Calculated properties

When a (110) slab of manganese nickel silicide (MnNi2Si) (roughly 8 angstroms thick) is calculated with PBE, the work function Φ is 4.59 eV.
When a sheet of TiSnSe4 (C2/m) (1 layer) is calculated with PBE+D3(BJ), the work function Φ is 5.64 eV.
When a (100) slab of ordered W0.5Mo0.5Si2 (film thickness ca. 8 Å, Miller indices {001} referred to the underlying tetragonal lattice) is calculated with LDA, the work function Φ is 4.62 eV.
We ran PBEsol on a (001) slab of tungsten molybdenum silicide (W2MoSi6) (C222) (t_film = 13.2 Å) and found that its work function Φ is 4.33 eV.
We ran LDA on a (11-20) slab of In2CuIrSn2 intermetallic (R-3m) (t_film = 6.7 Å) and found that its work function Φ is 4.62 eV.
We ran PBE+D3(BJ) on a free-standing 2D crystal of TiPI (P3m1) (3-layer stack) (remark: doubtful) and found that its work function Φ is 3.68 eV.
We ran r2SCAN on a (11-20) slab of anti-CdCl2-type Y2C (t_film = 10.7 Å) and found that its work function Φ is 2.77 eV. Experimentally, Y2C (R-3m) has a work function of 2.9 eV (polycrystal, photoelectron spectroscopy).
We ran PBE on a (110) slab of TaCo2Ag intermetallic (Fm-3m) (t_film = 4.3 Å) and found that its work function Φ is 4.63 eV.